Computed values

In experiments on unstrained InBr (Cmcm), the volume is 32.67 Å³/atom (diffraction). According to PET-OMAD-S+D3(BJ) (machine-learned potential), InBr (Cmcm, No. 63) (-3% biaxial strain in the (010) plane) has a cell volume per atom of 27.7 Å^3/atom.
As measured, SiSe2 (Ibam) has a volume of 28.25 Å³/atom (diffraction). According to SOGGA, SiSe2 (C2/m) has a cell volume per atom of 20.0 Å^3/atom.